tetragonal LuCo₂Ge₂ (I4/mmm) by PBEsol -> density of states within about 0.2 eV of the Fermi energy 0.592 states/eV per atom
gamma-WO₃, uniaxial strain ε = -2% along [100] by r2SCAN -> average volume per atom 13.2 Å³/atom [observed: unstrained WO3 (P21/c): volume = 13.22 Å³/atom (diffraction)]
α-BeO, biaxial ε∥ = +1%, (101̄0) plane by Tersoff (force field) -> average volume per atom 7.5 Å³/atom [observed: unstrained BeO (P63mc): volume = 6.90 Å³/atom (diffraction)]
AgAlSTe (I212121) by GW (G₀W₀@HSE06) -> computed minimum vertical band gap 2.425 eV
monoclinic ScYTa₂O₈ (P2) by r²SCAN+rVV10 -> hole effective mass (harmonic mean over directions) 2.260 m₀
hexagonal KAgSe (P6₃/mmc) by HSE06 -> computed energy gap 1.03 eV
K3VSe4 (I-43m) by r2SCAN -> ΔEf -1.22 eV atom⁻¹
B2 VRu by PBEsol+DMFT -> max. long-lived d moment (PM state) 0.453 μ_B, largest unscreened (instantaneous) d-shell local moment 1.889 μ_B, effective mass enhancement 1.384
tetragonal Ta₄Mo₃ (I4/mmm) by PBEsol -> average volume per atom 16.5 Å³/atom
monoclinic Y₄Ga₃Si (Cm) by HSE06 -> computed energy gap 0.00 eV
orthorhombic CuPSe (Pnma) by r2SCAN -> density of states within about 0.4 eV of the Fermi energy 0.188 states/eV per atom
BaSrPd4Sn4 (P-1) by HSE06 -> ΔEf -0.83 eV atom⁻¹
Zr3Ag (Pm-3n), on the lattice of Zr3Zn by TPSS -> density of states within about 0.2 eV of the Fermi energy 1.299 states/eV per atom
rhombohedral Sc₂InYN₄ (R3̄m) by r2SCAN -> theoretical density 5.781 g cm⁻³, mean nearest-neighbor separation 2.302 Å, lattice parameter along the a axis 3.299 Å, lattice parameter c 31.97 Å, mean Y-site bond distance (CN = 6) 2.388 Å
tetragonal SrScRu₂Ge₂ (P4mm) by PBEsol -> average volume per atom 20.7 Å³/atom
trigonal Ba₃OS₂ (P3̄m1) by r2SCAN -> conduction-band effective mass 0.47 m₀